First-principles data

1. monoclinic Pt3TeS3Se2 (space group Cm): PBE+D3(BJ) lattice parameter along the a axis 11.63 Å, b-axis length 3.730 Å, length of lattice vector c 8.005 Å
2. monoclinic GeSi2 (space group C2/m): DFT-PBE lattice parameter along the a axis 13.02 Å, b-axis length 3.932 Å, length of lattice vector c 5.548 Å
3. tetragonal TlInTe2 (space group I4/mcm): DFT-r2SCAN lattice parameter along the a axis 8.658 Å, length of lattice vector c 7.280 Å [observed: a = 8.494 Å]
4. tetragonal HfTiN2 (space group P4/mmm): DFT (LDA) lattice parameter along the a axis 3.063 Å, length of lattice vector c 4.330 Å, theoretical density 10.40 g/cm^3, mean nearest-neighbour distance 2.165 Å, minimum distance between any two atoms 2.165 Å
5. trigonal SnSiGe2 (space group P3m1): DFT-PBEsol lattice parameter along the a axis 4.117 Å, length of lattice vector c 6.793 Å, theoretical density 4.864 g/cm^3, mean nearest-neighbour distance 2.475 Å, shortest distance between non-H atoms 2.422 Å
6. K2PtCl4 (space group P4/mmm): DFT-r2SCAN lattice parameter along the a axis 7.033 Å, length of lattice vector c 4.128 Å [observed: a = 6.99, c = 4.13 Å (K2PtCl4 type)]
7. monoclinic TiSn2S6 (space group C2/m), Bi on the Sn site (BiSn), 1 of 6 replaced: PBE+D3(BJ) lattice parameter along the a axis 12.82 Å, b-axis length 3.604 Å, length of lattice vector c 8.407 Å, doped-site bond distance d_avg, averaged over the 6 nearest neighbours 2.731 Å, volumetric strain based on volume per atom 0.038 %
8. tetragonal GaAl2As3 (space group I-4m2): DFT-PBEsol lattice parameter along the a axis 4.024 Å, length of lattice vector c 17.04 Å, theoretical density 4.195 g/cm^3, mean nearest-neighbour distance 2.460 Å, minimum distance between any two atoms 2.459 Å
9. Ta4WC5 (space group I4/m): DFT-PBE lattice parameter along the a axis 7.046 Å, length of lattice vector c 4.453 Å, theoretical density 14.54 g/cm^3, mean nearest-neighbour distance 2.210 Å, minimum distance between any two atoms 2.205 Å
10. orthorhombic MnTe (space group Cmc21): DFT-PBEsol lattice parameter along the a axis 4.376 Å, b-axis length 7.380 Å, length of lattice vector c 7.183 Å
11. trigonal La2Pd5Au5 (space group P-3m1): DFT-PBE lattice parameter along the a axis 5.511 Å, length of lattice vector c 9.216 Å
12. β-Si3N4, O on the N site (ON) (site 1 of 2), 1 of 16 replaced: DFT-PBE lattice parameter along the a axis 7.666 Å, length of lattice vector c 2.953 Å, doped-site bond distance d_avg, averaged over the 3 nearest neighbours 1.824 Å, volumetric strain based on volume per atom 1.093 %
13. InSb3Se3Te3, atomically thin sheet: DFT-PBE lattice parameter along the a axis 4.195 Å, b-axis length 7.248 Å, mean nearest-neighbour distance 2.863 Å, thickness d from the bottommost to the topmost atom 7.176 Å, average distance between Se and its 3 nearest neighbours 2.862 Å
14. cubic Cr3Ga (space group Pm-3n), Hg on the Ga site (HgGa), 12.5% Hg-doped: DFT-PBEsol lattice parameter along the a axis 4.571 Å, doped-site bond distance d_avg, averaged over the 12 nearest neighbours 2.622 Å, volumetric strain based on volume per atom 1.673 %
15. Ga5AlN6 (space group Cm): DFT-PBE lattice parameter along the a axis 16.64 Å, b-axis length 3.203 Å, length of lattice vector c 5.211 Å
16. monoclinic VPt2Se6 (space group C2/m): PBE+D3(BJ) lattice parameter along the a axis 19.06 Å, b-axis length 3.658 Å, length of lattice vector c 5.173 Å, theoretical density 8.424 g/cm^3, ∠(a, c) of the conventional cell 90.29 deg, average interlayer spacing 5.173 Å
17. C15 HfNi2 (space group Fd-3m), Ir on the Ni site (IrNi), 1 of 16 replaced: DFT-PBE lattice parameter along the a axis 6.954 Å, doped-site bond distance d_avg, averaged over the 6 nearest neighbours 2.529 Å, volumetric strain based on volume per atom 1.332 %
18. rhombohedral CdMg4SeTe4 (space group R-3m): DFT-PBEsol lattice parameter along the a axis 4.128 Å, length of lattice vector c 50.69 Å
19. trigonal Ga3As2Sb (space group P3m1), Si on the Sb site (SiSb) (site 2 of 2), 1 of 6 replaced: DFT-r2SCAN lattice parameter along the a axis 4.083 Å, length of lattice vector c 20.20 Å, doped-site bond distance d_avg, averaged over the 4 nearest neighbours 2.380 Å, volumetric strain based on volume per atom -1.876 %
20. trigonal ScInAlN3 (space group P3m1), with -1.5% equibiaxial strain applied parallel to (0001): DFT-PBEsol lattice parameter along the a axis 3.075 Å, length of lattice vector c 7.663 Å
21. rhombohedral Fe3Ni4 (space group R-3m): DFT-PBEsol lattice parameter along the a axis 2.470 Å, length of lattice vector c 42.59 Å
22. CaCu5-type YCo5: DFT-PBEsol lattice parameter along the a axis 4.828 Å, length of lattice vector c 3.893 Å [observed: a = 4.914, c = 3.982 Å (diffraction)]
23. ZnP2, (001) surface slab, thickness ≈ 14 Å: DFT-PBEsol lattice parameter along the a axis 5.027 Å, b-axis length 5.027 Å, mean nearest-neighbour distance 2.225 Å, thickness d from the bottommost to the topmost atom 12.00 Å
24. monoclinic Cu2GaAlO4 (space group C2/m), Cd on the Al site (CdAl), doped at 1 in 4, biaxially strained by +2.4% in the (10-10) plane: DFT-PBEsol lattice parameter along the a axis 5.120 Å, b-axis length 2.979 Å, length of lattice vector c 11.62 Å, doped-site bond distance d_avg, averaged over the 6 nearest neighbours 2.173 Å, volumetric strain based on volume per atom 3.210 %
25. trigonal AuCuSn2 (space group P-3m1), Hg on the Au site (HgAu), 11.1% Hg-doped: DFT-PBEsol lattice parameter along the a axis 4.252 Å, length of lattice vector c 5.236 Å, doped-site bond distance d_avg, averaged over the 8 nearest neighbours 2.850 Å, volumetric strain based on volume per atom 1.028 %
26. hexagonal Na3P (space group P63/mmc): DFT-r2SCAN lattice parameter along the a axis 4.921 Å, length of lattice vector c 8.767 Å [observed: a = 4.99, c = 8.82 Å (DO18)]
27. NiAg3, (111) surface slab, thickness ≈ 9 Å: DFT-PBEsol lattice parameter along the a axis 5.541 Å, mean nearest-neighbour distance 2.699 Å, thickness d from the bottommost to the topmost atom 6.839 Å
28. Cu3Au-type Ni3Pt: DFT-PBEsol lattice parameter along the a axis 3.599 Å, theoretical density 13.22 g/cm^3, mean nearest-neighbour distance 2.545 Å, minimum distance between any two atoms 2.545 Å [observed: a = 3.646 Å (295 K)]
29. In3GaAl2N6 (space group P3m1), C substituting for N (next to 3 Al and 1 In), 1 in 18: DFT-PBE lattice parameter along the a axis 3.370 Å, length of lattice vector c 16.51 Å, doped-site bond distance d_avg, averaged over the 4 nearest neighbours 2.077 Å, volumetric strain based on volume per atom 0.417 %
30. In2ScGaO6 (space group R3), Cd substituting for Ga, 1 in 4: DFT-PBEsol lattice parameter along the a axis 5.365 Å, length of lattice vector c 14.27 Å, doped-site bond distance d_avg, averaged over the 6 nearest neighbours 2.216 Å, volumetric strain based on volume per atom 2.410 %
31. rhombohedral Al5P3Sb2 (space group R3m): DFT-PBE lattice parameter along the a axis 4.090 Å, length of lattice vector c 50.38 Å, theoretical density 3.217 g/cm^3, mean nearest-neighbour distance 2.444 Å, minimum distance between any two atoms 2.384 Å
32. trigonal Ga4Se3S (space group P3m1): PBE+D3(BJ) lattice parameter along the a axis 3.726 Å, length of lattice vector c 15.68 Å